HSE predicts that the SrPdTe (11-20) surface (space group P-6m2, hexagonal) (d_slab = 4.6 Å) has a calculated direct band gap of 1.927 eV.
HSE12s predicts that Ca3N2 (space group C2/m, monoclinic) has a calculated direct band gap of 2.494 eV. Experiment gives Ca3N2 (α, anti-bixbyite, Ia-3) a band gap of 1.55 eV.
GGA-PBEsol predicts that the (010) surface of CdZn3S3Se (space group Cm) (5.9 Å film) has a calculated direct band gap of 2.393 eV.
HSE predicts that a slab model of the (11-20) surface of Ga4AlN2P3 (around 7 Å in thickness, indices relative to the ordered structure's axes, outermost P exchanged for Sb) has a calculated direct band gap of 1.922 eV.
r²SCAN predicts that the Ba6PtS5 (010) surface (space group C2/m, monoclinic) (d_slab = 20.1 Å) has a calculated direct band gap of 2.117 eV.
HSE predicts that the Rb2HOBr (010) surface (space group P21/m, monoclinic) (d_slab = 11.0 Å) has a calculated direct band gap of 4.319 eV.
r²SCAN gives Cs2PdH2 (space group Pnnm) a calculated direct band gap of 2.071 eV.
GW (G₀W₀@r²SCAN) predicts that the GaAl2As3 (10-10) surface (space group P63mc, hexagonal) (d_slab = 6.9 Å) has a calculated direct band gap of 2.601 eV.
HSE gives the Rb2TeCl6 (101) surface (space group I4/m, tetragonal) (d_slab = 17.7 Å) a calculated direct band gap of 3.606 eV.
HSE12 predicts that the BeCdZnTe3 (11-20) surface (space group P3m1, trigonal) (d_slab = 4.3 Å) has a calculated direct band gap of 3.519 eV.
HISS gives a two-dimensional crystal of GeO (space group Pmn21, orthorhombic) (2 ML) a calculated direct band gap of 3.571 eV.
HSEsol predicts that the ZnO (100) surface (space group Pbca, orthorhombic) (d_slab = 8.2 Å) has a calculated direct band gap of 2.838 eV. In the lab, bulk ZnO (P63mc) shows a band gap of 3.4 eV (0 K).
HSE gives the MgCdHg3S5 (11-20) surface (space group R3m, rhombohedral) (d_slab = 6.2 Å) a calculated direct band gap of 2.243 eV.
GGA-PBEsol gives the orthorhombic BaCu2Se2 (001) surface (d_slab = 10.6 Å) (remark: doubtful: this method may have relaxed the cell to another structure than the given one) a calculated direct band gap of 0.758 eV. When bulk BaCu2Se2 (Pnma) is measured, the band gap is 1.63 eV (diffuse reflectance).
WC predicts that AlGaN2 (space group P3m1, trigonal) has a calculated direct band gap of 2.838 eV.
HSE gives the SrCaAg2As2 (11-20) surface (space group P-3m1, trigonal) (d_slab = 8.9 Å) a calculated direct band gap of 0.638 eV.
HSE gives the MgPb2Se3 (10-10) surface (space group P-3m1, trigonal) (d_slab = 7.2 Å) a calculated direct band gap of 1.647 eV.
GGA-PBEsol predicts that the Pb5Sn2S7 (010) surface (space group P-1, triclinic) (d_slab = 13.0 Å) has a calculated direct band gap of 0.818 eV.
HSE predicts that the K2CdSnS4 (100) surface (space group C2, monoclinic) (d_slab = 10.6 Å) has a calculated direct band gap of 2.932 eV.
vdW-DF3-opt2 gives the (100) surface of Ga2AlAs3 (space group C2) (18.0 Å film) a calculated direct band gap of 0.928 eV.
HSE gives the scheelite-type ScVO4 (101) surface (d_slab = 8.8 Å) a calculated direct band gap of 4.493 eV. As measured, bulk ScVO4 (I41/amd) has an optical gap of 3.49 eV (77 K, lowest band of the luminescence excitation spectrum).
HSE predicts that a slab model of the (11-20) surface of Ca2SF2 (around 10 Å in thickness, indices relative to the ordered structure's axes, outermost Ca exchanged for Zn) has a calculated direct band gap of 3.844 eV.
HSEsol predicts that the Zn5Se3Te2 (11-20) surface (space group R3m, rhombohedral) (d_slab = 8.2 Å) has a calculated direct band gap of 2.560 eV.
r²SCAN gives the CuBO2 (110) surface (space group I-42d, tetragonal) (d_slab = 6.1 Å) a calculated direct band gap of 2.174 eV.
HSE12 gives the (100) surface of LaSnSe (space group P4/nmm) (4.2 Å film) (remark: doubtful) a calculated direct band gap of 0.979 eV.
HSE predicts that the (010) surface of HgZn2Te3 (space group Cc) (6.6 Å film) has a calculated direct band gap of 2.112 eV.
HISS predicts that the KLiMgO2 (100) surface (space group C2/m, monoclinic) (d_slab = 9.3 Å) has a calculated direct band gap of 4.758 eV.
HISS predicts that a two-dimensional crystal of H2Cd2O3 (space group P-3m1, trigonal) (2 ML) has a calculated direct band gap of 3.185 eV.
GW (G₀W₀@PBEsol) gives La2CrO6 (space group C2/c, monoclinic) a calculated direct band gap of 4.433 eV. Experiment gives it a band gap of 2.39 eV (powder, diffuse reflectance absorption edge).
HSE predicts that the Tl2S2Te (110) surface (space group Cmc21, orthorhombic) (d_slab = 17.8 Å) has a calculated direct band gap of 1.493 eV.
GW (G₀W₀@r²SCAN) predicts that CdZnSeTe (space group Cc, monoclinic) has a calculated direct band gap of 1.853 eV.
HSE gives the InGa3PSb3 (010) surface (space group P1, triclinic) (d_slab = 4.3 Å) a calculated direct band gap of 2.010 eV.